First-principles data

- defect chalcopyrite manganese selenogallate: DFT (r2SCAN) largest site-resolved magnetic moment 4.30 μB, μ_0M_s 0.00 T, magnetic energy difference ΔE = E_other − EFM (lowest-energy other order) -8 meV per magnetic atom [observed: ordered moment = 4.8 μB (for Mn, neutron powder diffraction at 4.2 and 3 K)]
- Eu1 O4 Sr3 (Cmmm, No. 65): r2SCAN+rVV10 largest site-resolved magnetic moment 6.65 μB, μ_0M_s 0.61 T, magnitude of the spin polarisation P at the Fermi energy 87 %, magnetic energy difference ΔE = E_other − EFM (lowest-energy other order) 4 meV per magnetic atom
- PrCrThN3 (Imm2): r2SCAN+rVV10 (remark: 4f moments left out) largest site-resolved magnetic moment 2.04 μB, μ_0M_s 0.00 T, magnitude of the spin polarisation P at the Fermi energy 0.00 %, magnetic energy difference ΔE = E_other − EFM (lowest-energy other order) -117 meV per magnetic atom
- Ag16 O48 Pt1 Ta15 (R-3, No. 148): DFT (r2SCAN) largest site-resolved magnetic moment 0.12 μB, μ_0M_s 0.01 T, magnetic energy difference ΔE = E_other − EFM (lowest-energy other order) 7 meV per magnetic atom
- LiSr3RuO6 (R-3c): DFT (r2SCAN) largest site-resolved magnetic moment 1.57 μB, μ_0M_s 0.00 T, magnetic energy difference ΔE = E_other − EFM (lowest-energy other order) -28 meV per magnetic atom
- Ca7Pd8ScTe8O48 (P1): r2SCANh (remark: the magnetic order is undecided) largest site-resolved magnetic moment 0.57 μB, μ_0M_s 0.01 T
- Ca1 Co1 O10 Si4 (P4/ncc, No. 130): r2SCAN+U (remark: the magnetic order is undecided) largest site-resolved magnetic moment 2.56 μB, μ_0M_s 0.17 T, magnetic energy difference ΔE = E_other − EFM (lowest-energy other order) 0.0 meV per magnetic atom
- fcc cobalt metal: DFT (r2SCAN) largest site-resolved magnetic moment 1.95 μB, μ_0M_s 1.98 T, magnitude of the spin polarisation P at the Fermi energy 59 %, magnetic energy difference ΔE = E_other − EFM (lowest-energy other order) 267 meV per magnetic atom [observed: saturation magnetisation = 1.8353 T (fcc); Co (cubic close-packed (fcc), nanocrystalline, Fm-3m): ordered moment = 1.8 μB (film, 21.6 nm, for Co, 300 K, SQUID magnetometry)]